DFT results

Q: What does hybrid DFT (HSE06) give for CsLiHgSe2 (I-4m2)?
A: The volume is 29.0 Å³ per atom.

Q: What does PET-OMAD-S (machine-learned potential) give for AlBNP (Pmc21)?
A: The volume is 11.5 Å³ per atom.

Q: What does TM give for MgAg2Se4 (I41/a)?
A: The volume is 21.7 Å³ per atom.

Q: What does DFT (PBEsol) give for Y6SbAs3Se2 (C2)?
A: The volume is 24.3 Å³ per atom.

Q: What does DFT (LDA) give for CdAlAsO (Pca21)?
A: The volume is 18.3 Å³ per atom.

Q: What does rMS-RPBEl give for Ti2Au (I4/mmm)?
A: The volume is 17.0 Å³ per atom.

Q: What does DFT (PBEsol) give for Ti2CAs (R3m)?
A: The volume is 12.9 Å³ per atom.

Task: estimate the optB88-vdW result for Ti4CN3 (Pmmm).
Answer: volume 9.7 Å³ per atom

Task: estimate the HISS result for LaPd2SbAs (Cmcm).
Answer: volume 21.0 Å³ per atom

Q: What does r²SCAN+D3(BJ) give for Rb2CaCdF6 (Fm-3m)?
A: The volume is 17.2 Å³ per atom.

Q: What does DFT (LDA) give for GaAl2PAs2 (P3m1) (under 2 GPa pressure)?
A: The volume is 21.1 Å³ per atom.

Q: What does DFT (PBEsol) give for BaNi3Ga2 (P6/mmm)?
A: The volume is 16.1 Å³ per atom.

Task: estimate the r²SCAN+SOC result for Cu5In (P-6m2).
Answer: volume 13.5 Å³ per atom

Q: What does hybrid DFT (HSE06) give for ZnCd3S2Se2 (R3m)?
A: The volume is 20.6 Å³ per atom.

Q: What does DFT (r2SCAN) give for ordered ZnSe0.5Te0.5 (P-4m2) (uniaxial [001] strain of +0.5%)?
A: The volume is 25.6 Å³ per atom.

Task: estimate the DFT (LDA) result for RuCu2Ag (F-43m).
Answer: volume 13.1 Å³ per atom

Task: estimate the DFT (r2SCAN) result for MgZn5CdS7 (Cm).
Answer: volume 20.7 Å³ per atom

Task: estimate the mBEEF result for rutile SnO2 (P42/mnm) (+3.6% uniaxial strain along [001]).
Answer: volume 12.3 Å³ per atom
Experiment gives unstrained SnO2 (P42/mnm) a volume of 11.91 Å³/atom (diffraction).

Q: What does DFT (LDA) give for Pb2SnSe3 (Immm)?
A: The volume is 26.6 Å³ per atom.

Task: estimate the DFT (r2SCAN) result for CoPtSi4 (R-3m).
Answer: volume 14.1 Å³ per atom

Task: estimate the PET-OMat-S (machine-learned potential) result for W3RhAl4 (Cmmm).
Answer: volume 15.1 Å³ per atom

Q: What does hybrid DFT (HSE06) give for Li3VS3Se (R3m)?
A: The volume is 27.0 Å³ per atom.

Q: What does hybrid DFT (HSE06) give for Pb4CdSTe4 (R-3m)?
A: The volume is 31.5 Å³ per atom.

Q: What does MS-PBEl give for Mo6BGe2 (P-31m)?
A: The volume is 16.2 Å³ per atom.